crystal & space group & system & functional & average volume per atom [Å³ per atom] & experiment \\
\hline
Ag$_{2}$ScS$_{2}$Cl & P$\bar{3}$m1, #164 & - & r²SCAN & 22 & - \\
Li$_{3}$Mg$_{2}$NbO$_{6}$ & Fddd, #70 & - & HSE06 & 9 & - \\
Zr$_{7}$VFeNi$_{7}$As$_{8}$ & Pm, #6 & - & r²SCAN & 15 & - \\
HfGaGe & Cmcm, #63 & - & r²SCAN & 18 & - \\
Mn$_{3}$Si$_{5}$ & P$\bar{4}$n2, #118 & - & r²SCAN & 12 & - \\
CuAl$_{2}$SiO$_{6}$ & P1, #1 & - & r2SCAN+U & 9 & - \\
Ba2Ru2Cu4As3P2 & I4/mmm & - & r²SCAN & 19 & - \\
ordered Ba$_{0.875}$Ca$_{0.125}$O & Fm$\bar{3}$m, #225 & - & r²SCAN & 20 & - \\
Hf$_{2}$Ru & P$\bar{3}$m1, #164 & - & PBEsol & 18 & - \\
Ta$_{2}$NiRu & Cmcm, #63 & - & r²SCAN & 15 & - \\
perovskite-type CeRh$_{3}$B & - & - & r²SCAN & 15 & volume 14.56 Å³/atom (diffraction) \\
Tm$_{3}$AlO$_{6}$ & P2$_{1}$/c, #14 & - & r²SCAN & 12 & - \\
CdZn2O3 & Cc & - & r²SCAN & 13 & - \\
InGa4Sb5 & Imm2 & - & HSE06 & 30 & - \\
CsAlTe$_{2}$ & C2/c, #15 & - & r2SCAN+rVV10 & 40 & - \\
Hf$_{2}$NF$_{2}$ & P$\bar{3}$m1, #164 & - & r2SCAN+rVV10 & 12 & - \\
NiAuZn & P4mm, #99 & - & vdW-DF-cx & 14 & - \\
Ti8Nb3SbO26 & P2/m & - & r²SCAN & 13 & - \\
KTl$_{3}$V$_{2}$Sb$_{2}$O$_{12}$ & Pm, #6 & - & r2SCAN+rVV10 & 17 & - \\
Co$_{19}$Ir$_{5}$ & P$\bar{3}$m1, #164 & - & r²SCAN & 12 & - \\
Ti$_{2}$InN & P$\bar{3}$m1, #164 & - & r²SCAN & 15 & - \\
Ba23CdIn16P32 & P2 & no spin & HSEsol & 29 & - \\
CsCo20As6 & Cm & - & r²SCAN & 16 & - \\
Nb$_{6}$CuTe & Pm$\bar{3}$, #200 & - & r²SCAN & 18 & - \\
GdAg$_{18}$Rh$_{5}$F$_{36}$ & P$\bar{1}$, #2 & - & r²SCAN & 14 & - \\
LiSr$_{3}$AlAs$_{2}$Se$_{2}$ & P2/m, #10 & - & r2SCAN+rVV10 & 26 & - \\
SrNbF$_{6}$ & R$\bar{3}$m, #166 & - & r²SCAN & 21 & - \\
CaTi$_{2}$O$_{4}$ & Cmcm, #63 & - & r2SCAN+U & 11 & volume 10.87 Å³/atom (diffraction) \\
NaMg$_{2}$Ta$_{3}$Re$_{2}$ & P4/mmm, #123 & - & r²SCAN & 20 & - \\
W23Sn3Bi3 & P4/nmm & - & r2SCAN+rVV10 & 19 & - \\
MgIn$_{4}$Te$_{4}$ & R$\bar{3}$m, #166 & - & r2SCAN+rVV10 & 32 & - \\
TiTa$_{2}$Nb$_{2}$Ni$_{14}$Te & I4mm, #107 & - & r²SCAN & 13 & - \\